DFT results

In₂WO₆ (I4̄2m) was studied in r2SCAN, where its Debye characteristic temperature from elastic data equals 374.7 K. Ag2InBi3 (Amm2) was studied in r2SCAN+rVV10 (remark: doubtful: it includes the strain energy of another functional's geometry), where its E_form equals 0.14 eV atom⁻¹. WTiO4 (I41md) (+2.4% biaxial strain in the (001) plane) was studied in r2SCAN+rVV10 (remark: doubtful: the average over energy may be far from the value at the Fermi level itself, and can even change the other way), where its electronic density of states near the Fermi level (within about 0.4 eV) equals 0.477 states/eV per atom. Ni₉GaGe₂ (I4/mmm) (I4/mmm site ordering, fraction of unlike pairs = 56%) was studied in PBEsol, where its total magnetic moment per atom equals 0.03 μ_B/atom. Within MACE-MPA-0 (machine-learned potential), Co₅Al₄ (I4/mmm) (-3% (001) biaxial strain) is found to have a volume per atom of 11.8 Å³ per atom. YTeSe₂O (P4/nmm) was studied in MACE-MPA-0 (machine-learned potential), where its volume per atom equals 23.0 Å³ per atom. As2S3 (P21/m) was studied in SOGGA11, where its reflectivity at 589 nm equals 50.23 %, its refractive index at 193 nm equals 1.411 and its optical constant k at λ = 193 nm equals 1.798. As measured, As2S3 (amorphous) has a refractive index of 2.4 (infrared). Within vdW-DF2, WTa₃Se₈ (P6̄m2) is found to have an E_form of -0.64 eV atom⁻¹. Within PET-OMat-S (machine-learned potential), NbNi₂ (Fd3̄m) (-0.8% (001) biaxial strain) is found to have a volume per atom of 12.9 Å³ per atom. Ba₂AuCuAs₂ (P6̄m2) was studied in PBEsol, where its E_form equals -0.83 eV atom⁻¹. Au₆BBi₂ (Fm3̄m) was studied in TM, where its volume per atom equals 18.5 Å³ per atom. Within PBEsol, ordered PdSi₂.₅Ge₀.₅P₂ (P1) (-4.5% [010] uniaxial strain) is found to have a volume per atom of 16.8 Å³ per atom. Y₂Zn₂Pb (P4/mbm) was studied in r2SCAN+rVV10, where its volume per atom equals 22.9 Å³ per atom. C₆H₃Cl₂NO₂ (P2₁/m) (at p = 4 GPa) was studied in HSE06+D3(BJ), where its volume per atom equals 10.5 Å³ per atom. When C6H3Cl2NO2 (P21/m) at ambient pressure is measured, the volume is 13.26 Å³/atom (293 K, diffraction). Na₂HfCl₄Br₂ (C2/m) was studied in PBEsol, where its volume per atom equals 28.6 Å³ per atom. Within LDA, W2MoSe4Te2 (P3m1) is found to have a harmonic mean of the directional hole effective masses of 0.677 m_0. ordered Ga₀.₂Al₀.₈P₀.₈As₀.₂ (R3m) (+3.6% shear, axes [0001] and [112̄0]) was studied in HSE06, where its lowest photon energy hν with α ≥ 10 μm⁻¹ equals 3.871 eV, its reflectivity at 589 nm equals 24.41 %, its refractive index at 589 nm equals 2.953, its optical constant k at λ = 589 nm equals 0.000, its refractive index at 193 nm equals 2.311 and its optical constant k at λ = 193 nm equals 3.040. BaCuO₆I (P3̄1c) was studied in SevenNet-l3i5 (machine-learned potential), where its E_form equals -1.05 eV atom⁻¹. Within LDA, Sb2AsTe (C2/m) is found to have a calculated band gap of 0.00 eV. Cu4SiGeTe6 (Cm) (-0.8% biaxial strain in the (100) plane) was studied in HSE06, where its volume per atom equals 26.4 Å³ per atom. HfRhP (Pnma) (+3% biaxial strain in the (001) plane, other dimensions held) was studied in TM, where its calculated band gap equals 0.00 eV. ordered MnIn₀.₂Al₀.₈ (P4/mmm) was studied in PBEsol, where its electronic density of states near the Fermi level (within about 0.2 eV) equals 0.512 states/eV per atom, its spin polarization P close to the Fermi level equals -35.72 % and its largest atomic spin magnetic moment equals 2.413 μ_B. Within MACE-MPA-0 (machine-learned potential), Zr₂GeC MAX phase is found to have a bulk modulus B of 152 GPa. Within r2SCAN+rVV10, HfMoS₂Te₂ (P3m1) is found to have a volume per atom of 23.7 Å³ per atom.